Simulation summary

formula  space group  functional  remark  formation enthalpy [eV per atom]  experiment
monoclinic KHI<sub>2</sub>  C2/c  LAK  doubtful: it includes the strain energy of another functional's geometry  -0.9  -
monoclinic Bi2AlO4F  C2/m  PBEsol  -  -1.9  -
hexagonal SrSi<sub>2</sub>  P6<sub>3</sub>/mmc  AM05  doubtful: it includes the strain energy of another functional's geometry  -0.4  SrSi2 (I41/amd): formation enthalpy -120.9 kJ/mol (298 K, Knudsen effusion mass spectrometry and weight loss)
KYSe2  P-3m1  PET-OMAD-S (machine-learned potential)  -  -1.7  -
Mg2CdZnO4  Amm2  r2SCAN  -  -2.1  -
trigonal Ga<sub>2</sub>NiO<sub>4</sub>  P-3m1  HSE06  doubtful: it includes the strain energy of another functional's geometry  -1.7  -
CdHg4S3Te2  R3m  r2SCAN+rVV10  -  -0.2  -
hexagonal Ta<sub>2</sub>Hf<sub>3</sub>Sc  P-62m  r2SCAN  -  0.1  -
tetragonal CdZn<sub>2</sub>BeTe<sub>4</sub>  P-42m  HSE06  -  -0.5  -
In2GaAs3  P3m1  PBEsol  -  -0.2  -
tetragonal Al<sub>5</sub>CuRu<sub>4</sub>  P4/mmm  PET-OMat-S (machine-learned potential)  -  -0.6  -
rhombohedral GaLa<sub>2</sub>Te  R-3m  optB88-vdW  -  -1.1  -
hexagonal AuCaP  P6<sub>3</sub>/mmc  PET-OMAD-S (machine-learned potential)  -  -0.9  -
Zr<sub>2</sub>Lu<sub>2</sub>O<sub>7</sub> pyrochlore  -  PBEsol  -  -3.5  -
monoclinic Lu<sub>2</sub>C<sub>3</sub>N<sub>6</sub>  C2/m  MS1  -  -0.8  -
monoclinic MoPb<sub>2</sub>CaO<sub>6</sub>  C2/m  MS-PBEl  -  -1.8  -
MgPbTi2O6  Pmm2  HSE06  -  -2.7  -
2H-GaAs  -  WC  doubtful: it includes the strain energy of another functional's geometry  -0.3  GaAs (F-43m): formation enthalpy -71 kJ/mol (298 K)
tetragonal Ca<sub>3</sub>STe<sub>2</sub>  I4/mmm  PBEsol  -  -1.8  -
orthorhombic PdPtRhY  Pmmm  LDA  -  -0.8  -
monoclinic CdPb<sub>4</sub>Te<sub>3</sub>Se<sub>2</sub>  C2/m  LDA  -  -0.4  -
monoclinic MnAg<sub>2</sub>SiS<sub>3</sub>Se  Cm  MACE-MPA-0 (machine-learned potential)  -  -0.4  -
monoclinic Al<sub>4</sub>GaBP<sub>6</sub>  Cm  PET-MAD-S 1.6 (machine-learned potential)  -  -0.5  -
tetragonal SnGa<sub>2</sub>ZnN<sub>4</sub>  I-4  PBEsol  -  -0.3  -